Crystal	Symmetry	Case	Method	Calculated smallest direct gap [eV]	observed
zinc-blende InP	-	under uniaxial strain of +1.2% in the [111] direction	GW (G0W0 from PBE)	1.087	unstrained InP (sphalerite, F-43m): band gap = 1.35 eV (at Γ)
ringwoodite (Mg₂SiO₄)	-	(001) in-plane biaxial strain of +1.6%, no out-of-plane cell relaxation	HSE06@PBE	6.585	unstrained Mg2SiO4 (forsterite, Pnma): optical gap = 7.5 eV (single crystal, onset of absorption, possibly excitonic, band gap may be higher, optical transmission)
K2Te	Fm-3m	-	revPBE	2.565	-
ordered Mg₀.₅Zn₀.₅Se	P3m1	(0001) plane strained biaxially by -1.5%	HSE06@PBE	2.702	-
hieratite (K₂SiF₆)	-	-	GW (G0W0 from PBE)	11.96	optical gap = 9.6 eV (powder, 7.3 K, exciton peak in synchrotron VUV luminescence excitation spectrum)
NaTlO₂	R3̄m	(0001) in-plane biaxial strain of -3%, no out-of-plane cell relaxation	PBEsol+D3(BJ)	0.931	-
rock-salt MgSe	Fm-3m	-	PBE	2.398	MgSe (zincblende, F-43m): band gap = 4.0 eV
chalcopyrite AgAlS₂	-	-	PBE	1.862	band gap = 3.13 eV (chalcopyrite)